Simulation summary

W<sub>3</sub>Mo<sub>3</sub>Ni<sub>2</sub> (P4mm) | HSE06 | compression modulus: 280 GPa
Gd2S3-type Y<sub>2</sub>O<sub>3</sub>, +1.6% biaxial strain in the (001) plane | PBEsol | atomic volume: 13 A^3/atom; vs experiment: unstrained Y2O3 (Ia-3): volume = 14.87 Å³/atom (diffraction)
Bi<sub>2</sub>O<sub>2</sub>ClBr, nanosheet, -1% biaxial strain in its plane | HSE06 (remark: doubtful) | valence band maximum below the vacuum level: 8.0 eV
Y2ScInN4 (C2) | PBEsol | atomic volume: 13 A^3/atom
AgSc<sub>2</sub>AlO<sub>5</sub> (P3m1) | rev-vdW-DF2 | atomic volume: 12 A^3/atom
Rb4AuI2Cl (P-1) | PET-OMat-S (machine-learned potential) | modulus of rigidity (Hill average): 5.14 GPa | modulus of elasticity (Hill average): 13.05 GPa | frequency of the highest optical mode at Γ in the computed cell: 92.86 cm^-1 | energy difference ΔE with respect to the P2/m ordered configuration: 5.427 meV per atom | VRH Poisson's ratio: 0.269 | v<sub>L</sub> (polycrystal): 2.114 km/s
NbTi2O6 (P312) | SevenNet-l3i5 (machine-learned potential) | modulus of rigidity (Hill average): 64.98 GPa | modulus of elasticity (Hill average): 175.2 GPa | C<sub>11</sub>: 326.2 GPa | C<sub>12</sub>: 153.7 GPa | C<sub>13</sub>: 137.4 GPa | C<sub>33</sub>: 242.4 GPa
Ti<sub>2</sub>CrZn (P4/mmm) | PBEsol | lowest optical-branch frequency at the BZ center (negative for an imaginary mode): 164.0 cm^-1
ScCoC (P4<sub>2</sub>/mmc), spins alternating (001) planes | r2SCAN | density of states N(E) averaged over approximately E<sub>F</sub> ± 0.4 eV: 0.607 states/eV per atom
NbV<sub>7</sub>B<sub>8</sub> (C2), +2% biaxial strain in the (001) plane | PBEsol | atomic volume: 9 A^3/atom
CuAl<sub>6</sub> (I4/mmm), -1.5% biaxial strain in the (001) plane | r2SCAN | atomic volume: 15 A^3/atom
MnFeCo<sub>2</sub>Ni (Fmm2), -2.4% biaxial strain in the (001) plane | PBEsol | largest Co–ligand distance in the first coordination shell: 2.419 Å | strain along the (001) plane normal: 1.829 %
MnV<sub>2</sub>O<sub>2</sub>F<sub>8</sub> (C2/m), at 1 GPa | mBEEF | maximum spin magnetic moment on a single atom: 4.498 Bohr magnetons
AuPbSeF (P4/nmm) | PET-MAD-S 1.6 (machine-learned potential) | atomic volume: 20 A^3/atom
In<sub>3</sub>AlNP<sub>3</sub> (Amm2), on the lattice of Ga3AlNP3 | GFN1-xTB (tight binding) (remark: doubtful: this method may have relaxed the cell to another structure than the given one) | modulus of rigidity (Hill average): 16.93 GPa | modulus of elasticity (Hill average): 46.94 GPa
CuAl<sub>3</sub>P<sub>2</sub>S<sub>2</sub> (P-4m2) | r2SCAN | compression modulus: 89 GPa
KAg<sub>3</sub>ZrSe<sub>2</sub>S<sub>2</sub> (Cmm2), +3% biaxial strain in the (001) plane, other dimensions held | r2SCAN | calculated E<sub>gap</sub>: 1.5 eV
Ag<sub>4</sub>C<sub>4</sub>N<sub>4</sub>Te<sub>3</sub>S (Pm), +4.5% biaxial strain in the (001) plane | GW (G0W0@HSE06) | photon energy at which the absorption coefficient reaches 10 μm⁻¹: 3.958 eV | reflectivity at 589 nm: 11.53 % | refractive index n (λ = 589 nm): 2.028 | refractive index n (λ = 193 nm): 2.220 | absorption index k at 193 nm: 1.545
SrZrTeO<sub>6</sub> (P312), at 9 GPa | HSE06 | volumetric change: -8.485 %
In<sub>3</sub>AuAl<sub>3</sub>Ge<sub>2</sub> (P-62m) | MACE-MPA-0 (machine-learned potential) | atomic volume: 21 A^3/atom
Fe<sub>6</sub>InGe (P4/mmm), +3% shear strain between [110] and [001] | HSE06 (remark: doubtful: it relaxed to a cell whose proportions differ from the given one's by over 8%) | calculated E<sub>gap</sub>: 0.0 eV
BaSrPbF<sub>6</sub> (Imm2), -1% uniaxial strain along [100] | r2SCAN | atomic volume: 18 A^3/atom
AlSCl (R3m) | HLE17 | median photon energy hν for optical transitions: 8.982 eV
PtCoAl (P-62m) | EAM (force field) (remark: without LO-TO splitting) | ω<sub>max</sub>(Γ): 423 cm^-1
Sc<sub>3</sub>Li<sub>4</sub> (I4/mmm) | PBEsol | compression modulus: 29 GPa
PbTi<sub>2</sub>SnO<sub>6</sub> (Fm-3m) | SevenNet-l3i5 (machine-learned potential) | v<sub>L</sub> (polycrystal): 6.453 km/s | polycrystalline shear wave velocity: 3.508 km/s | elastic-constant Debye temperature T<sub>D</sub>: 502.8 K
RhCuAl<sub>4</sub> (C2/m) | MACE-MPA-0 (machine-learned potential) | lowest optical-branch frequency at the BZ center (negative for an imaginary mode): 71.61 cm^-1
CaMnSb2 (P4/nmm), +3% biaxial strain in the (001) plane | AM05+U+SOC | total magnetic moment per atom: 0.0 μB/atom
LiZrNiIn (F-43m) | PBEsol | atomic volume: 15 A^3/atom
Nb<sub>2</sub>MoN<sub>3</sub> (I4/mmm) | PBEsol | formation enthalpy: -0.9 eV/atom
La<sub>2</sub>PdAuO<sub>6</sub> (R-3) | SevenNet-l3i5 (machine-learned potential) | lowest optical-branch frequency at the BZ center (negative for an imaginary mode): 95.02 cm^-1
FeCo5Ga2 (I4/mmm), +2% uniaxial strain along [100] | PBEsol+DMFT | largest lasting magnetic moment of any d shell in the paramagnetic regime: 2.528 Bohr magnetons | largest instantaneous d-shell magnetic moment: 2.756 Bohr magnetons